* Hg₇Cd₂₄RuTe₃₂ (space group P4̄3m): r2SCAN+rVV10 average volume per atom 34 Å³ per atom
* TiMoC₂ (space group P6₃/mmc): r2SCAN average volume per atom 10 Å³ per atom
* Sr₁₂Lu₂₃SbO₄₈ (space group Cm): r2SCAN average volume per atom 14 Å³ per atom
* Rb₂Pb₂Te₃ (space group Pnma): r2SCAN+rVV10 average volume per atom 40 Å³ per atom
* Sc₁₆CrAl₄₇ (space group I4/mmm): r2SCAN average volume per atom 17 Å³ per atom
* AgNO3 (space group R3m): HSE06 average volume per atom 13 Å³ per atom [measured: AgNO3 (Pbca): volume = 12.97 Å³/atom (diffraction)]
* chalcopyrite ZnSnAs2 (space group I-42d): r2SCAN average volume per atom 25 Å³ per atom [measured: volume = 25.04 Å³/atom (diffraction)]
* Te₂Se (space group P6₃mc): r2SCAN+D4 average volume per atom 31 Å³ per atom
* Cu₆₄B (space group Fm3̄m), treated as non-magnetic: r2SCAN average volume per atom 11 Å³ per atom
* MnBe₁₆Sn₇Ge₈As₃₂ (space group P4̄): r2SCAN average volume per atom 21 Å³ per atom
* Mo₂GaC MAX phase (space group P6₃/mmc): revTPSS average volume per atom 13 Å³ per atom
* K₈Li₈Pb₇SiF₄₈ (space group P312): PBE0 average volume per atom 16 Å³ per atom
* Dy5Zn3 (space group P4/mmm): r2SCAN average volume per atom 25 Å³ per atom
* Ti4RuHg (space group P4/mmm): PBEsol average volume per atom 16 Å³ per atom
* KAu₂Zn₂ (space group I4/mmm): r2SCAN+rVV10 average volume per atom 21 Å³ per atom
* C40 NbSi₂: OFR2 average volume per atom 14 Å³ per atom [measured: volume = 14.60 Å³/atom (diffraction)]